First-principles data

When GaAlN2 (R3m) (+1% biaxial strain in the (0001) plane) is calculated with PBE (remark: without LO-TO splitting), the maximum zone-center phonon frequency (no LO-TO splitting) is 685 cm-1.
We ran PET-OMat-S (machine-learned potential) on MnFeCo3Ni3 (P4mm) (remark: without LO-TO splitting) and found that its maximum zone-center phonon frequency (no LO-TO splitting) is 282 cm-1.
When B11 ZrAg (P4/nmm) is calculated with EAM (force field) (remark: doubtful: it relaxed to a cell whose proportions differ from the given one's by over 8%; without LO-TO splitting), the maximum zone-center phonon frequency (no LO-TO splitting) is 193 cm-1.
We ran SevenNet-l3i5 (machine-learned potential) on FePtPd6 (P4/mmm) (remark: without LO-TO splitting) and found that its maximum zone-center phonon frequency (no LO-TO splitting) is 199 cm-1.
When PbAl2HfO6 (P4/mmm) is calculated with MACE-MPA-0 (machine-learned potential) (remark: without LO-TO splitting), the maximum zone-center phonon frequency (no LO-TO splitting) is 841 cm-1.
When B2Te5 (I4/m) is calculated with PET-OMat-S (machine-learned potential) (remark: without LO-TO splitting), the maximum zone-center phonon frequency (no LO-TO splitting) is 624 cm-1.
When Mg2N2O7 (C2/m) is calculated with MACE-MPA-0+D3(BJ) (machine-learned potential) (remark: without LO-TO splitting), the maximum zone-center phonon frequency (no LO-TO splitting) is 1089 cm-1.
We ran MACE-MPA-0 (machine-learned potential) on CdSnSTe (R3m) (remark: without LO-TO splitting) and found that its maximum zone-center phonon frequency (no LO-TO splitting) is 155 cm-1.
When B2 YZn (Pm-3m) is calculated with PBE (remark: without LO-TO splitting), the maximum zone-center phonon frequency (no LO-TO splitting) is 140 cm-1.
When TlGeN2 (P63/mmc) is calculated with MACE-MPA-0 (machine-learned potential) (remark: without LO-TO splitting), the maximum zone-center phonon frequency (no LO-TO splitting) is 762 cm-1.
We ran MACE-MPA-0 (machine-learned potential) on CdHgBe2S4 (P3m1) (remark: without LO-TO splitting) and found that its maximum zone-center phonon frequency (no LO-TO splitting) is 587 cm-1.
When LaGa2 (P6/mmm) (-1.5% equibiaxial strain in (0001)) is calculated with PET-OMat-S (machine-learned potential) (remark: without LO-TO splitting), the maximum zone-center phonon frequency (no LO-TO splitting) is 249 cm-1.
We ran GFN1-xTB (tight binding) on TiPt2Se6 (P-3m1) (remark: without LO-TO splitting) and found that its maximum zone-center phonon frequency (no LO-TO splitting) is 237 cm-1.
When cinnabar-type HgO (+0.75% uniaxial deformation along [1-100]) is calculated with r²SCAN+D3(BJ)-ATM (remark: without LO-TO splitting), the maximum zone-center phonon frequency (no LO-TO splitting) is 594 cm-1.
When GaTaC2 (P63mc) is calculated with PET-OMat-S (machine-learned potential) (remark: without LO-TO splitting), the maximum zone-center phonon frequency (no LO-TO splitting) is 777 cm-1.
We ran PBE on anatase-type ZrO2 (I41/amd) (remark: without LO-TO splitting) and found that its maximum zone-center phonon frequency (no LO-TO splitting) is 595 cm-1. Measurements on ZrO2 (monoclinic, P21/c) find a highest zone-centre phonon of 753 cm⁻¹ (powder, Raman spectroscopy).
We ran GFN1-xTB (tight binding) on SiGe5 (P21) (remark: without LO-TO splitting) and found that its maximum zone-center phonon frequency (no LO-TO splitting) is 304 cm-1.
When SnGeSi2O8 (P2/m) is calculated with rigid-ion Morse (force field) (remark: without LO-TO splitting), the maximum zone-center phonon frequency (no LO-TO splitting) is 970 cm-1.
We ran PET-OMat-S (machine-learned potential) on Ti4GeCSn2 (Pm) (remark: without LO-TO splitting) and found that its maximum zone-center phonon frequency (no LO-TO splitting) is 564 cm-1.
When HgTe (P3221) (+2% biaxial strain in the (0001) plane) is calculated with r2SCAN (remark: without LO-TO splitting), the maximum zone-center phonon frequency (no LO-TO splitting) is 181 cm-1. When HgTe (zinc blende, F-43m) is measured, the highest zone-centre phonon is 116 cm⁻¹ (film, 1.5 K, resonant Raman scattering).
We ran PET-MAD-S 1.6 (machine-learned potential) on CsW2S6 (Fd-3m) (remark: without LO-TO splitting) and found that its maximum zone-center phonon frequency (no LO-TO splitting) is 483 cm-1.
When Li2CdSiS4 (I-4) (-3% uniaxial strain along [001], other dimensions held) is calculated with PBE (remark: without LO-TO splitting), the maximum zone-center phonon frequency (no LO-TO splitting) is 501 cm-1.
When MgCdTe2 (P-4m2) (-2.4% uniaxial deformation along [001]) is calculated with SevenNet-l3i5 (machine-learned potential) (remark: without LO-TO splitting), the maximum zone-center phonon frequency (no LO-TO splitting) is 227 cm-1.
When FeSi-type RuSi (P213) (-1.5% uniaxial strain along [111]) is calculated with PBE (remark: without LO-TO splitting), the maximum zone-center phonon frequency (no LO-TO splitting) is 447 cm-1.
We ran PBE on Mg2Pb (Fm-3m) (remark: without LO-TO splitting) and found that its maximum zone-center phonon frequency (no LO-TO splitting) is 194 cm-1.
When Pb3ZrTi2O9 (P4/mmm) is calculated with SevenNet-l3i5 (machine-learned potential) (remark: without LO-TO splitting), the maximum zone-center phonon frequency (no LO-TO splitting) is 709 cm-1.
When ZrTaNb5N7 (Cm) is calculated with MACE-MPA-0 (machine-learned potential) (remark: without LO-TO splitting), the maximum zone-center phonon frequency (no LO-TO splitting) is 554 cm-1.
When BN (P-6m2) (+1.5% uniaxial strain along [11-20]) is calculated with rev-vdW-DF2 (remark: without LO-TO splitting), the maximum zone-center phonon frequency (no LO-TO splitting) is 1325 cm-1. In the lab, unstrained BN (hexagonal, AA' stacking, P63/mmc) shows a highest zone-centre phonon of 1366 cm⁻¹ (Raman spectroscopy).
When RbVCl3 (P63/mmc) is calculated with MACE-MPA-0 (machine-learned potential) (remark: without LO-TO splitting), the maximum zone-center phonon frequency (no LO-TO splitting) is 256 cm-1.
We ran PBEsol on SrBi2O6 (P-31m) (under uniaxial strain of +3% in the [0001] direction, other dimensions fixed) (remark: without LO-TO splitting) and found that its maximum zone-center phonon frequency (no LO-TO splitting) is 546 cm-1.
We ran SCAN on a 2D form of WTe2 (remark: without LO-TO splitting) and found that its maximum zone-center phonon frequency (no LO-TO splitting) is 257 cm-1.
We ran PET-OMat-S (machine-learned potential) on ScGaAl4N6 (Cm) (remark: without LO-TO splitting) and found that its maximum zone-center phonon frequency (no LO-TO splitting) is 730 cm-1.